DFT results

Within DFT-PBEsol, SrMgCoGa2 (P4/mmm) (spins alternating (100) planes) is found to have a V/N of 20.2 Å³/atom.
AlAu7 (Fm-3m, #225) was studied in PBEsol+D3(BJ)-ATM, where its V/N equals 16.4 Å³/atom.
Pd8YLa3Cd4 (R-3m, #166) was studied in DFT-r2SCAN, where its V/N equals 21.6 Å³/atom.
Mg6Te5Se (C2/m, #12) was studied in DFT-HSE06, where its V/N equals 25.1 Å³/atom.
Within PET-OMat-S (machine-learned potential), BiAu3Se4 (I-42m, #121) is found to have a V/N of 28.7 Å³/atom.
ErSb2O4Cl (P4/mmm, #123) was studied in BLYP+U, where its V/N equals 17.1 Å³/atom.
Within DFT-PBEsol, RuCaO4 (I41/amd, #141) (-1% biaxial strain in the (001) plane) is found to have a V/N of 14.4 Å³/atom.
Within DFT-PBEsol, NiCo4Fe4Re (P4mm, #99) is found to have a V/N of 11.2 Å³/atom.
Cu3Zr4 (I4/mmm, #139) was studied in DFT-PBEsol, where its V/N equals 17.7 Å³/atom.
NiPt2Mo3Si3 (P3m1, #156) was studied in DFT-r2SCAN, where its V/N equals 16.2 Å³/atom.
CuAu-ordered In0.5Ga0.5Sb was studied in LAK, where its V/N equals 34.1 Å³/atom.
ordered Ge1.5Si1.5N4 (R3, #146) was studied in PET-MAD-S 1.6 (machine-learned potential), where its V/N equals 10.4 Å³/atom.
Ge2STe (Pmc21) was studied in DFT-r2SCAN (remark: doubtful: it relaxed to a cell whose proportions differ from the given one's by over 8%), where its V/N equals 31.8 Å³/atom.
RuMo3V4 (P4/mmm, #123) was studied in OFR2, where its V/N equals 13.9 Å³/atom.
double perovskite tricalcium tungstate (at 1.5 GPa) was studied in DFT-HSE06, where its V/N equals 12.8 Å³/atom. As measured, Ca3WO6 (P21/c) at ambient pressure has a volume of 12.91 Å³/atom (diffraction).
ordered In0.5Ga0.5Bi (Pmm2, #25) was studied in MACE-MPA-0 (machine-learned potential), where its V/N equals 35.7 Å³/atom.
Within PET-OMat-S (machine-learned potential), Zn2CuAu (Pmmn, #59) is found to have a V/N of 14.6 Å³/atom. Experiment gives Zn2CuAu (Fm-3m) a volume of 14.26 Å³/atom (diffraction).
Within MACE-MPA-0 (machine-learned potential), Zr8NiPtGa2 (P422) is found to have a V/N of 20.1 Å³/atom.
Within MACE-MPA-0 (machine-learned potential), VAuF6 (R-3, #148) (+3% uniaxial strain along [0001]) is found to have a V/N of 16.6 Å³/atom.
Mg2InVO6 (R3) was studied in WC, where its V/N equals 10.8 Å³/atom.
Within HSE06+D3, C22H17N (C2) (at 3 GPa) is found to have a V/N of 8.2 Å³/atom. As measured, C22H17N (C2) at ambient pressure has a volume of 9.67 Å³/atom (133 K, diffraction).
Within DFT-r2SCAN, LaCo2B2 (I4/mmm) (+3% uniaxial strain along [001]) is found to have a V/N of 13.4 Å³/atom.
InZnAuSe3 (Cc, #9) (P1 order with 71% unlike pairs) was studied in DFT-PBEsol, where its V/N equals 25.4 Å³/atom.
C26H8Br2F14N2O4 (P-1, #2) was studied in HSE06+D3, where its V/N equals 11.6 Å³/atom. In the lab, C26H8Br2F14N2O4 (P-1) shows a volume of 11.57 Å³/atom (100 K, diffraction).